With BLYP, we obtain for Hf6Zn7 (R-3m) a density of states within about 0.4 eV of the Fermi level of 0.857 states/eV per atom.
Calculations on LuScNb2Si2 (Ima2) with OFR2 yield a density of states within about 0.4 eV of the Fermi level of 0.714 states/eV per atom.
Calculations on NbTe2 (P63/mmc) with HSE06+D3(BJ) yield a density of states within about 0.4 eV of the Fermi level of 0.541 states/eV per atom.
Calculations on PbAs (C2/m) (ε_[001] = -4.5%, uniaxial) with r2SCAN+rVV10 yield a density of states within about 0.4 eV of the Fermi level of 0.177 states/eV per atom and a uniaxial stress, positive in tension of -3.181 GPa.
Calculations on Zn6Te5O (I222) with LDA yield a density of states within about 0.4 eV of the Fermi level of 0.131 states/eV per atom.
Calculations on NiAgSn6 (R-3) with PBEsol yield a density of states within about 0.4 eV of the Fermi level of 0.424 states/eV per atom.
With r²SCAN, we obtain for AlBNSb (P3m1) (at 4 GPa) a density of states within about 0.4 eV of the Fermi level of 0.143 states/eV per atom.
With HSE03, we obtain for Nb6Au7 (R-3m) a density of states within about 0.4 eV of the Fermi level of 0.860 states/eV per atom.
With HSE06, we obtain for Al5Zn (Pmma) (remark: doubtful: the k-mesh, or the interpolation on it, may be too coarse) a density of states within about 0.4 eV of the Fermi level of 0.316 states/eV per atom.
Calculations on VTi5C6 (C2/m) with PBEsol yield a density of states within about 0.4 eV of the Fermi level of 0.259 states/eV per atom.
Calculations on PbCdSn2Te4 (Imma) with mBEEF yield a density of states within about 0.4 eV of the Fermi level of 0.199 states/eV per atom.
With PBEsol, we obtain for La2Fe17 (R-3m) (-2% isotropic strain within the (0001) plane) (remark: doubtful: the average over energy may be far from the value at the Fermi level itself, and can even change the other way) a density of states within about 0.4 eV of the Fermi level of 1.404 states/eV per atom.
Calculations on TaCoSe5 (Cmcm) with rVV10 yield a density of states within about 0.4 eV of the Fermi level of 0.723 states/eV per atom.
With r²SCAN, we obtain for YRh2Si2 (I4/mmm) a density of states within about 0.4 eV of the Fermi level of 0.420 states/eV per atom and a highest zone-centre vibration of the computed cell of 438.0 cm⁻¹.
Calculations on FePd2Zn (I4/mmm) (spins 90° spiral) with rVV10 yield a density of states within about 0.4 eV of the Fermi level of 0.783 states/eV per atom, a largest spin moment on one atom of 3.089 μB and an energy relative to the parallel start of 72.47 meV per Fe atom.
Calculations on PdNi6In3Sn2 (P-3m1) with r²SCAN yield a density of states within about 0.4 eV of the Fermi level of 0.509 states/eV per atom.
Calculations on Pd8Zn2Sb (C2/m) with BEEF-vdW yield a density of states within about 0.4 eV of the Fermi level of 0.449 states/eV per atom.
With rSCAN, we obtain for Ti2Se3Te (P-6m2) (+2.4% uniaxial strain along [0001], other dimensions held) a density of states within about 0.4 eV of the Fermi level of 0.549 states/eV per atom.
Calculations on CrGaBr2F (P4/mmm) (FM spin arrangement) with PBEsol yield a density of states within about 0.4 eV of the Fermi level of 0.174 states/eV per atom, a spin polarisation near the Fermi level of 91.84 % and a largest spin moment on one atom of 3.602 μB.
Calculations on Pt2Al (Pnma) (+1.5% isotropic strain within the (100) plane) with PBEsol yield a density of states within about 0.4 eV of the Fermi level of 0.378 states/eV per atom, an energy relative to the unstrained cell of 7.076 meV/atom and a mean in-plane stress, positive in tension of 5.205 GPa.
With PBEsol, we obtain for Mn5Pt4Au (P4/mmm) (spin polarisation off) a density of states within about 0.4 eV of the Fermi level of 1.745 states/eV per atom and an energy relative to the ferromagnetic start of 471.8 meV per Mn atom.
With WC, we obtain for Ti3Ru4Ni2Al3 (P-3m1) (P-3m1 ordering, 67% unlike pairs) a density of states within about 0.4 eV of the Fermi level of 0.488 states/eV per atom.
With rev-vdW-DF2, we obtain for TiMo3SSe7 (Pm) a density of states within about 0.4 eV of the Fermi level of 0.412 states/eV per atom.
Calculations on V2Mn3Au (P6_3/mmc) (constrained to the Nb2Mn3Au lattice) with HSE06 yield a density of states within about 0.4 eV of the Fermi level of 0.694 states/eV per atom.
With r²SCAN, we obtain for TaNb2TiCo8 (P3m1) (remark: doubtful) a density of states within about 0.4 eV of the Fermi level of 1.218 states/eV per atom, a spin polarisation near the Fermi level of -19.49 %, a shear modulus (Hill average) of 63.63 GPa, a Young's modulus (Hill average) of 172.3 GPa, an elastic constant C11 of 288.6 GPa and an elastic constant C12 of 155.2 GPa.
Calculations on VCoSi (Pnma) (under biaxial strain of +3% in the (010) plane, other dimensions fixed) with PBEsol yield a density of states within about 0.4 eV of the Fermi level of 0.823 states/eV per atom, an energy relative to the unstrained cell of 30.92 meV/atom and a mean in-plane stress, positive in tension of 13.29 GPa.
Calculations on WMnFeGa (P4_222) (at 10 GPa) with PBEsol yield a density of states within about 0.4 eV of the Fermi level of 0.567 states/eV per atom.
In experiments on UBi2 (P4/nmm), the ordered moment is 2.1 μB (for U). With AM05, we obtain for UBi2 (Pnma) a density of states within about 0.4 eV of the Fermi level of 2.543 states/eV per atom, a spin polarisation near the Fermi level of 83.60 % and a largest spin moment on one atom of 2.147 μB.
With r²SCAN, we obtain for CaCu4Sb2 (P42/mnm) a density of states within about 0.4 eV of the Fermi level of 0.249 states/eV per atom.
Calculations on PtMn (P4/mmm) with PBEsol (remark: doubtful: the run may have ended in a false, metastable or unconverged electronic or spin state) yield a density of states within about 0.4 eV of the Fermi level of 0.627 states/eV per atom, a magnetocrystalline anisotropy (positive for an easy axis) of -0.303 meV/atom and a magnetocrystalline anisotropy per volume (positive for an easy axis) of -3.498 MJ/m³.
With r²SCAN, we obtain for V2Mn4GeSi (P4/mmm) (P4/mmm ordering, 33% unlike pairs) a density of states within about 0.4 eV of the Fermi level of 0.921 states/eV per atom and an energy relative to the P4/mmm order with 100% unlike pairs of 182.8 meV/atom.
With HSE06, we obtain for MoWAl10 (P312) a density of states within about 0.4 eV of the Fermi level of 0.148 states/eV per atom, a shear modulus (Hill average) of 108.9 GPa, a Young's modulus (Hill average) of 257.1 GPa, an elastic constant C11 of 262.0 GPa, an elastic constant C12 of 66.60 GPa and an elastic constant C13 of 62.29 GPa.